DFT results

Task: estimate the r2SCAN meta-GGA result for the (10-11) ZrNiAl surface in P-62m, #189 (spin-unpolarized).
Answer: surface energy σ 2.12 J m⁻²

Task: estimate the a calculation of effective masses (r²SCAN on HSE06's structure, without spin-orbit coupling) result for Mg2InPN4 in Pmn21.
Answer: electron effective mass for density of states calculations 0.31 m₀, valence-band DOS effective mass 4.07 m₀, mean hole effective mass mh* 2.00 m₀, smallest splitting between the lowest and next conduction bands near the conduction band minimum 1.41 eV, electron effective mass in the lightest direction 0.23 m₀ and electron effective mass in the heaviest direction 0.37 m₀

Q: What does the study of a defect (r²SCAN, against HSE06's band edges) give for Mg-site Cu (Cu_Mg) in ordered Mg0.25Zn0.75Se in P-43m, #215?
A: The defect formation energy (DFE) with EF at the center of the band gap, under defect-favoring growth conditions is 0.23 eV.

Q: What does r2SCAN meta-GGA give for Y4N2Te2S in C2/m, #12?
A: The net magnetization is 0.00 Bohr magnetons per atom.

Q: What does the study of a defect (r²SCAN+rVV10, against HSE06's band edges) give for a Br interstitial (Br_i) in Ag3Hg2In3Te8 in P-4, #81?
A: The defect formation energy (DFE) with EF at the center of the band gap, under defect-favoring growth conditions is 1.61 eV and the midgap interstitial formation energy E_form relative to the elemental phase is 0.53 eV.

Task: estimate the r²SCANh result for PbZn15Ti16O48 in R3.
Answer: volume per atom 10.3 Å3/atom

Q: What does r2SCAN meta-GGA give for tricalcium tellurate in R-3, #148?
A: The ρ is 4.06 g/cm3, the E_compound − E_competing phases is -75 meV atom⁻¹ and the cohesive energy is 5.18 eV/atom.

Q: What does r2SCAN meta-GGA give for V2RuPt in Cmmm, #65?
A: The volume per atom is 13.8 Å3/atom.

As measured, SrSiN2 (P21/c) has an optical gap of 4.2 eV (roughly, at an unstated temperature).
Task: estimate the HSE06 hybrid DFT result for SrSiN2 in P2_1/c, #14.
Answer: calculated electronic band gap 4.19 eV

Q: What does r2SCAN meta-GGA give for strontium orthoplumbate in Pbam, #55?
A: The G is 50 GPa and the E is 128 GPa.

Task: estimate the r2SCAN meta-GGA result for the (001) ZrPtZn surface in Cmcm, #63 (remark: on (001), with the saddle 0.62 eV below the gas).
Answer: DFT-r2SCAN reaction barrier for H2O dissociation starting from the free molecule and clean surface 0.00 eV

Q: What does the study of a defect (r²SCAN, along one configuration coordinate) give for Ge-site In (In_Ge) in trigermanium tetranitride in P31c, #159?
A: The full width at half maximum of the defect emission at 300 K is 0.54 eV and the HR factor of the defect is 12.5.

Task: estimate the r2SCAN meta-GGA result for a B interstitial (B_i) in Hf3C2O in C2/m, #12 (remark: with one O atom pushed out of its site).
Answer: Eb of one added B atom -1.44 eV and ΔV_rel(B_i) 11.8 Å3

Task: estimate the r2SCAN meta-GGA result for Sr2RhZn in R3m, #160.
Answer: G 10 GPa and E 27 GPa

Task: estimate the r2SCAN meta-GGA result for the (101) Hf4NiGa surface in P4/mcc, #124.
Answer: work function 3.74 eV

Task: estimate the HSE06 hybrid DFT result for Ag2HgSiTe3S in Cm, #8.
Answer: calculated electronic band gap 1.12 eV

Q: What does r2SCAN meta-GGA give for CeMgN2 in R-3m?
A: The Wulff shape elongation is 1, the particle flatness (Wulff model) is 1.07, the fraction of the Wulff shape covered by the predominant {hkl} family is 95 %, the Wulff-shape surface energy Σγ_hkl A_hkl/ΣA_hkl is 0.795 J m⁻², the ΔEf (5 nm particle) is -1.168 eV/atom and the sphericity Ψ of the equilibrium particle shape is 0.83.

Q: What does r2SCAN meta-GGA give for the (110) Nowotny–Juza lithium zinc nitride surface?
A: The surface energy σ is 1.17 J m⁻².

Task: estimate the r²SCAN+rVV10 result for BaAl(BO3)F2 in P-62c.
Answer: G 46 GPa and E 116 GPa

Task: estimate the r²SCAN+rVV10 result for the (30-1) surface of LaSc3Se6 in P21/m.
Answer: valence band maximum below the vacuum level 5.96 eV

Q: What does r²SCAN+D4 give for Bi2GeSe4 in R-3m, #166?
A: The calculated electronic band gap is 0.73 eV.

Q: What does learned potential, on a structure that it relaxed and DFT didn't give for the (10-12) FeCo4Ga surface in P3m1, #156 (slab: large)?
A: The MLIP adsorption energy of C (MLIP-relaxed structure, no DFT relaxation) is 1.64 eV, the MLIP adsorption energy of O (MLIP-relaxed structure, no DFT relaxation) is -0.44 eV and the E_ads(C) − E_ads(O) from an MLIP (MLIP-relaxed structure, no DFT relaxation) is 2.088 eV.

Q: What does r²SCAN+rVV10 give for Cd2OS in I-42d?
A: The formation energy from the elements is -0.96 eV/atom.

Task: estimate the r²SCAN+U result for the (201) perovskite YVO3 surface in Pnma, #62.
Answer: surface energy σ 1.63 J m⁻²

Task: estimate the r2SCAN meta-GGA result for SiSeS in P2_1/c, #14.
Answer: clamped-ion permittivity ε∞ computed with the r2SCAN functional 4.85

Q: What does HSE06 hybrid DFT give for ordered CuInSe0.5S1.5 in C2, #5?
A: The HSE06 hole complexity factor is 2.0, the mh* in the lightest direction (HSE06) is 0.82 m₀, the HSE06 hole effective mass along the heaviest direction is 1.09 m₀, the min[E_VB1(k) − E_VB2(k)] for the top two valence bands near the VBM (HSE06) is 0.02 eV, the assured HSE06 complexity factor for holes is 2.0 and the assured hole density-of-states effective mass (HSE06) is 1.49 m₀.

Q: What does r²SCANh give for HfTe7Se8O32 in P1?
A: The calculated electronic band gap is 4.22 eV.

Task: estimate the the study of a defect (r²SCAN+rVV10, against HSE06's band edges) result for Sb on Se's site in TeSe3O in P1.
Answer: defect formation energy (DFE) with EF at the center of the band gap, under defect-favoring growth conditions 1.17 eV

Task: estimate the r2SCAN meta-GGA result for the (100) Ti3SnC surface in Pm-3m, #221.
Answer: surface energy σ 1.59 J m⁻²

Q: What does r2SCAN meta-GGA give for the (111) MoRhP surface in Pnma, #62?
A: The surface energy σ is 2.24 J m⁻².

Q: What does r2SCAN meta-GGA give for Sc36Ru24Zn12C in Fmm2, #42 (spin-unpolarized)?
A: The volume per atom is 17.0 Å3/atom.

Task: estimate the r2SCAN meta-GGA result for Na15Ge4 in I-43d, #220 (remark: the magnetic order is undecided).
Answer: net magnetization 0.04 Bohr magnetons per atom